Simulation summary

According to B3LYP, cubic DyGG [No. 230] (remark: 4f levels left out) has a computed electronic band gap of 5.4 eV.

According to vdW-DF2, KAl3(SO4)2(OH)6 [R-3m] has a ΔH_f of -1.9 eV per atom. As measured, KAl3(SO4)2(OH)6 (R-3m) has a formation enthalpy of -5169.7 kJ/mol (298.15 K).

According to PBE, tetragonal lanthanum copper oxytelluride [No. 129] has an average volume per atom of 21 Å³/atom.

At the HSEsol level, half-Heusler MnNiSb [No. 216] shows a ΔH_f of -0.5 eV per atom.

At the mTASK level, orthorhombic neodymium scandium oxide [No. 62] (at the r²SCAN equilibrium geometry) (remark: 4f levels left out) shows a computed smallest valence-to-conduction band separation at the same k-point of 5.93 eV. In experiments on NdScO3 (Pnma), the band gap is 5.52 eV (film, ellipsometry).

At the PBEsol-1/2 level, monoclinic Li2WO3(TeO3) [No. 14] (at the r²SCAN equilibrium geometry) shows a computed electronic band gap of 4.5 eV.

At the r²SCAN0 level, MnPS3 [C2/m] shows an average volume per atom of 22 Å³/atom.

At the SCAN level, tetragonal ytterbium vanadate [No. 141] shows a net magnetization of 0.2 μB/atom.

At the MS2 level, berthierite (FeSb2S4) [Pnma] shows a lattice constant a of 11.182 Å, a length of lattice vector b of 3.656 Å and a c lattice constant of 13.678 Å. In the lab, FeSb2S4 (Pnma) shows a = 11.423, b = 3.765, c = 14.174 Å (diffraction, on the paper's own axes).

According to MS2, Ta4AlC3 MAX phase (remark: without LO-TO splitting) has a maximum zone-center phonon frequency (no LO-TO splitting) of 728 cm-1. Measurements on it find a highest zone-centre phonon of 685 cm⁻¹ (α, highest Raman-active mode, E1g, Raman spectroscopy).

According to B3LYP, orthorhombic Fe4O5 (iron oxide) [No. 63] has a compression modulus of 176 GPa. Experimentally, it has a bulk modulus of 188 GPa (high-pressure Fe4O5, powder, 300 K, synchrotron XRD in diamond-anvil cell).

At the vdW-DF2 level, monoclinic CsCdInTe3 (cesium cadmium indium telluride) [No. 15] shows a ΔH_f of -0.7 eV per atom.

At the r2SCAN level, ilmenite iron titanium trioxide [No. 148] shows a cohesive energy (E_c) of 6.12 eV per atom.

At the DD-RSH-CAM with spin-orbit coupling level, Nowotny–Juza lithium zinc phosphide (at the r²SCAN equilibrium geometry) shows a computed smallest valence-to-conduction band separation at the same k-point of 2.76 eV.

According to r²SCANh, ZrI3 [Pmmn] has an average volume per atom of 42 Å³/atom. As measured, ZrI3 (P63/mcm) has a volume of 37.78 Å³/atom (diffraction).

According to HSE06, CdCl2-type nickelous chloride (geometry from r2SCAN with Grimme's D3 correction) (remark: on the structure from r²SCAN+D3, of the electrons alone, at long wavelengths) has an optical index n of 1.90 and an optical birefringence of 0.232.